DFT results

- Au₅Ge₅LiMg₄ (#82): DFT (PBEsol) volume 19 A^3/atom
- Zr2NbCu (P4/mmm): DFT (r2SCAN) volume 19 A^3/atom
- Li4H3 (R3m): rev-vdW-DF2 volume 10 A^3/atom
- BKNa₂P₂ (#12): r²SCAN+rVV10 volume 25 A^3/atom
- Cs4Ag3Cl3 (P321), no spin: vdW-DF3-opt2 volume 38 A^3/atom
- BaCu4Sb2 (R-3m): DFT (r2SCAN) volume 21 A^3/atom
- BO₄RbTi (#143): DFT (r2SCAN) volume 14 A^3/atom
- Li2HgSiTe4 (I-4): DFT (r2SCAN) volume 31 A^3/atom
- columbite-type zinc metavanadate: DFT (r2SCAN) volume 10 A^3/atom; vs observed: ZnV2O6 (C2): volume 11.07 Å³/atom (diffraction)
- corundum-type Mg₄O₉Ta₂ (#165): DFT (r2SCAN) volume 11 A^3/atom; vs observed: volume 10.82 Å³/atom (diffraction)
- Ba₂O₆PoTh (#148): DFT (r2SCAN) volume 18 A^3/atom
- HfLiLuTe₄ (#10): DFT (r2SCAN) volume 30 A^3/atom
- Tl₃MoO₄(HTeO₃)·2H₂O (#1): r²SCAN+rVV10 volume 15 A^3/atom
- B₂DyIr₃ (#191): DFT (r2SCAN) volume 13 A^3/atom
- InIrLiV (#216): DFT (r2SCAN) volume 15 A^3/atom
- GeHfRu (#189): DFT (r2SCAN) volume 16 A^3/atom